Simulation summary

Calculations on K2PbMgI6 (space group P312, no. 149) with r2SCAN+rVV10 yield a pressure dependence of the mean index of refraction d⟨n⟩/dP of 78.26 10⁻³ per GPa, a stress-optical constant C_max of 40.73 per TPa, a highest AO figure of merit for longitudinal acoustic waves of 292.5 10⁻¹⁵ s³/kg and a maximum Brillouin figure of merit n⁷p²/(ρv) of 668.6 10⁻⁹ m² s/kg.
Calculations on LuNiCdIn4 (space group P4/mmm, no. 123) with r2SCAN yield a magnetic moment of 0.00 Bohr magnetons per atom.
Calculations on CrSI (space group F-43m, no. 216) with r2SCAN+rVV10 yield a calculated density of 4.57 g/cm^3, a decomposition energy ΔEd (compound minus competing phases) of 64 meV atom⁻¹ and an E_coh of 3.57 eV atom⁻¹.
Calculations on Cs3Ir2Br9 (space group P63/mmc, no. 194) with r2SCAN yield an E_form of -1.15 eV atom⁻¹.
With r2SCAN+rVV10, we obtain for CrF3 (space group R-3c, no. 167) a magnetic moment of 0.00 Bohr magnetons per atom.
Calculations on PbO (space group Ibam, no. 72) with r2SCAN+rVV10 yield an average volume per atom of 19.3 Å³ per atom. In experiments on PbO (P4/nmm), the volume is 19.63 Å³/atom (78 K, diffraction).
Calculations on Ga3AsS3 (space group Pmn21, no. 31) (start: r²SCAN) with GW (G0W0 from r2SCAN) yield a calculated VBM–CBM gap of 2.28 eV.
With r2SCAN+rVV10, we obtain for Rb2PbSb4Te8 (space group P2/m) an E_form of -0.41 eV atom⁻¹.
Calculations on LiAl3 (space group P63/mmc, no. 194) with r2SCAN yield a ρ(300 K) for 8 nm × 8 nm wire from r2SCAN of 11.9 μΩ-cm.
With r2SCAN, we obtain for Ac2BeO4 (space group P21/c, no. 14) a magnetic moment of 0.00 Bohr magnetons per atom.
With PBEsol, we obtain for V3Pd7PH4 (space group Pmmm, no. 47) a calculated density of 9.24 g/cm^3 and a density of states at the Fermi energy of 0.91 per eV per atom.
Calculations on TlIO3 (space group R3m, no. 160) with r2SCAN yield an average volume per atom of 18.6 Å³ per atom.
Calculations on Li2HPO4 (space group Pmn21, no. 31) (compare: mixture) with LDA yield a calculated LDA band gap of 5.47 eV.
Calculations on PbGeTeO6 (space group P312) with a calculation of effective masses (r2SCAN on HSE06's structure, without spin-orbit coupling) yield a minimum eigenvalue of the hole effective-mass tensor of 0.45 m_e, an effective hole mass mh* along the direction of largest mass of 0.97 m_e, a separation ΔE between the top valence band and the next lower band at the hole band edge of 1.42 eV, a minimum interband spacing to the next-higher band over near-edge electron states of 2.54 eV and a minimum splitting between the top two valence bands near the VBM of 1.27 eV.
With r2SCAN+rVV10, averaged at 300 K, we obtain for SrAl2C2 (space group P-3m1, no. 164) a mean hole effective mass mh* of 0.81 m_e.
Calculations on Cs2ZrSeCl4 (space group P4mm, no. 99) with HSE06 yield a calculated smallest direct band-gap energy Eg,dir of 3.09 eV.
Calculations on Sr2AgPBr2 (space group R-3m, no. 166) with r2SCAN+rVV10 with independent particles and HSE06's gap, at long wavelengths yield an IPA birefringence Δn(0) in the static limit of 0.318 and an index of refraction n(λ → ∞) at the independent-particle level of 2.39.
With r2SCAN+rVV10, we obtain for CsPdTe2 (space group Cmce, no. 64) a magnetic moment of 0.00 Bohr magnetons per atom.
Calculations on LuInF6 (space group Fm-3m, no. 225) with HSE06 yield a calculated VBM–CBM gap of 7.95 eV.
With r2SCAN, we obtain for orthorhombic CaHfO3 (space group Pnma, no. 62) a calculated density of 6.97 g/cm^3, a decomposition energy ΔEd (compound minus competing phases) of -38 meV atom⁻¹ and an E_coh of 7.05 eV atom⁻¹.
With phonons alone in r2SCAN, at 300 K, we obtain for CaHo3Ni4B16 (space group I-4m2) an electronic mean free path ℓ at T = 300 K calculated with r²SCAN of 11.2 nm.
Calculations on CaLaO(BO3) (space group R3, no. 146) with r2SCAN yield a calculated density of 4.36 g/cm^3, a decomposition energy ΔEd (compound minus competing phases) of 50 meV atom⁻¹ and an E_coh of 6.64 eV atom⁻¹.
With PBEsol, we obtain for RuPdBe2 (space group Fm-3m) an ωln of 23.4 meV, a clean-limit London penetration depth of 31 nm, a ξ0 (clean limit) of 4652 nm and an electron–phonon coupling constant times mean square phonon energy of 374 meV².
Calculations on Li2CoF5 (space group C2/m, no. 12) with r2SCAN+U yield an E_form of -2.66 eV atom⁻¹.
Calculations on Sr3Pb5TeBr14 (space group P21/m, no. 11) with HSE06+D3 yield an E_form of -1.47 eV atom⁻¹.
With r2SCAN+rVV10, we obtain for Rb2PdH3 (space group Immm) an average volume per atom of 18.5 Å³ per atom.
With a learned potential, which relaxed it where DFT didn't, we obtain for LiScIrSn (space group F-43m) a MLIP equilibrium volume V0 of 16.49 Å³ per atom, a MLIP formation energy of the MLIP-relaxed structure of -0.766 eV atom⁻¹ and a distance to the convex hull for the structure optimised solely with a machine-learnt potential of 1 meV atom⁻¹.
Calculations on HgNbO3 (space group I4122, no. 98) with r2SCAN yield a calculated Kane energy at the minimum direct band gap of 0.72 eV.
Calculations on K6ZnS4 (space group P63mc, no. 186) with HSE06 yield a calculated smallest direct band-gap energy Eg,dir of 3.00 eV.
With r2SCAN, we obtain for PbP2O7 (space group P212121, no. 19) a calculated smallest direct band-gap energy Eg,dir of 2.27 eV.
Calculations on KNaO (space group P4/nmm, no. 129) with r2SCAN, of the electrons alone, at long wavelengths yield a birefringence δ of 0.030 and a real part of the refractive index of 1.703.
With r2SCAN+rVV10, we obtain for KIr2Sb2 (space group I4/mmm, no. 139) an E_form of -0.32 eV atom⁻¹.